Simulation summary

Formula, Space group, Case, Method, Result, measured
RbBSe₃, #14, -, DFT (LDA), V/N 25.1 Å³ per atom, volume = 26.77 Å³/atom (diffraction)
indium monobromide (InBr), #63, "sulfur substitutional on bromine, 25% S", rev-vdW-DF2, average distance from the dopant site to its 5 nearest neighbors 2.933 Å; change in average atomic volume -6.741 %, -
ordered In₀.₄Al₀.₆P₀.₄As₀.₆(112̄0) surface, #160, 8.2 Å film, SevenNet-l3i5 (machine-learned potential), specific surface energy 0.58 J m⁻², -
BaTi₂Sb₂S, #123, "neutral missing titanium atom, 24-atom cell", DFT-PBEsol, density of states N(E) averaged over approximately E_F ± 0.4 eV 0.771 states/eV per atom; spin polarisation of the electronic states near the Fermi level 22.13 %; net spin magnetisation per cell 4.968 μB; largest local magnetic moment (spin contribution) 0.636 μB, -